Simulation summary

Co1 Ni2 Si6 (I4/mmm); DFT-PBEsol; N(E) within ~0.2 eV of EF 0.151 states/eV per atom
Co1 Pd1 (P-3m1); DFT (LDA); cell volume per atom 12 Å³/atom
Nb1 Se4 W1 (P-6m2), neutral vacancy on the tungsten sublattice, vs. pure elements, 24 atoms/cell; PET-OMat-S (machine-learned potential) (remark: doubtful: it includes the strain energy of another functional's geometry); formation energy E_f 4.3 eV
C2 Nb1 W1 (P4/mmm), (110) slab, film thickness 6.6 Å; DFT-PBEsol; N(E) within ~0.2 eV of EF 0.575 states/eV per atom
ZrSiSe (P4/nmm), (100) surface, 9.0 Å film; DFT-r2SCAN (remark: doubtful: it includes the strain energy of another functional's geometry); γ_surf 1.7 J/m2
Hf1 N3 Ti1 Zr1 (P3m1), neutral vacancy on the hafnium sublattice, supercell size: 24 atoms; DFT-PBEsol; N(E) within ~0.4 eV of EF 0.319 states/eV per atom
C1 Ge4 Si3 (R3m), (11-20) slab, film thickness 3.7 Å; DFT (LDA); ionization potential (IP) 5.0 eV
ordered ZnTe0.25Se0.75 (P-43m); DFT-PBEsol; K0 61 GPa
Nb4InC3 (P63/mmc); MACE-MPA-0 (machine-learned potential); formation enthalpy -0.5 eV per atom
C1 N1 Ta2 (Pmma); DFT (LDA); N(E) within ~0.4 eV of EF 0.425 states/eV per atom
Ge2 Ni1 Pd3 Pt2 Si1 (Pm); DFT-r2SCAN; calculated energy band gap 0.0 eV
Hf1 S1 Se1 (C2/m); r2SCAN+rVV10; hole effective mass mh* harmonically averaged over directions 0.314 m₀
CuAl2-type AgIn2; DFT-PBEsol; formation enthalpy -0.1 eV per atom
Bi1 Ge2 Sb1 Te5 (P1), neutral bismuth self-interstitial, vs. pure elements, 36 atoms/cell; r2SCAN+SOC (remark: doubtful: it includes the strain energy of another functional's geometry); formation energy E_f 0.6 eV
Ag1 Ti2 (I4/mmm), (101) slab, film thickness 11.4 Å; DFT-PBE; N(E) within ~0.2 eV of EF 1.106 states/eV per atom
Al5 Cu2 Ni2 Pt1 (P3m1), neutral vacancy on the aluminum sublattice (next to 6 Al, 1 Cu and 4 Ni), vs. pure elements, 30 atoms/cell; DFT (LDA); formation energy E_f 2.7 eV
romarchite (SnO), isolated sheet, 3-layer; PBE+D3(BJ); CBM depth below vacuum 3.8 eV [experimental value: SnO (P4/nmm): electron affinity 3.8 eV (printed film about 4 nm thick, UPS)]
bulk Janus 3R-MoSSe, isolated sheet, 4-layer; PET-MAD-S 1.6+D3(BJ) (machine-learned potential); energy of cleavage 0.5 J/m2
AlB2-type NbB2 (P6/mmm), (10-11) slab, film thickness 16.6 Å; DFT-PBEsol; N(E) within ~0.2 eV of EF 0.275 states/eV per atom
beta-Sn3N4 (P63/m), (0001) slab, film thickness 6.9 Å; DFT-PBEsol; γ_surf 1.4 J/m2
Hg6 O7 Si2 (C2/m); PBE+D3(BJ); lattice constant a 11.93 angstrom; b 7.603 angstrom; c 6.123 angstrom; mass density 8.806 g cm⁻³; mean nearest-neighbour distance 1.858 angstrom; angle between the a and c axes of the conventional cell 111.4 ° [experimental value: a = 11.755, b = 7.678, c = 5.991 Å (single crystal, single-crystal X-ray diffraction, on the paper's own axes), density 9.4 g/cm³ (edgarbaileyite, directly measured)]
La1 O1 Sb1 Zn1, (100)-oriented film, thickness t ≈ 8 Å (ordered-cell indices), As substitution at the outermost Sb sites; DFT-PBEsol; calculated energy band gap 0.7 eV
CdHgS2 (R3m), (11-20) surface, 10.5 Å film; PBE0@PBE; CBM depth below vacuum 4.3 eV
wurtzite AlN, neutral aluminum self-interstitial, supercell size: 48 atoms; DFT-r2SCAN; calculated width of the largest electronic gap close to EF 2.163 eV; calculated HOMO-LUMO gap 0.588 eV [experimental value: undoped AlN (wurtzite, P63mc): band gap 6.0 eV (300 K)]
S1 Se1 W1, neutral vacancy on the sulfur sublattice in a sheet, supercell size: 36 atoms; DFT-r2SCAN; calculated width of the largest electronic gap close to EF 1.314 eV; calculated HOMO-LUMO gap 1.314 eV
HfSTe (P-6m2), Cl substituting for S, 1 in 8; PET-OMat-S (machine-learned potential) (remark: doubtful: it includes the strain energy of another functional's geometry); substitutional energy -0.8 eV
TiS (P-6m2); DFT-PBE; formation enthalpy -1.5 eV per atom [experimental value: TiS (hexagonal, P63/mmc): formation enthalpy -269 kJ/mol (298 K)]
Ge1 Mo1 Si3 W1 (Amm2), (010) slab, film thickness 6.8 Å; DFT-PBEsol; N(E) within ~0.2 eV of EF 0.745 states/eV per atom
Cs2 Ni3 Se4 (Fmmm), (110) slab, film thickness 5.4 Å; DFT-PBE; ionization potential (IP) 2.9 eV
PdTe2 (Pa-3), neutral Te interstitial, 24-atom cell; DFT-r2SCAN; calculated HOMO-LUMO gap 0.000 eV
Au1 Lu1 Sn1 (F-43m), (110) slab, film thickness 7.1 Å; DFT-r2SCAN; calculated energy band gap 0.0 eV
Cu1 La1 O2, (11-20)-oriented film, approximately 8 Å thick, with Y on the outermost La sites; DFT-PBE; ionization potential (IP) 4.4 eV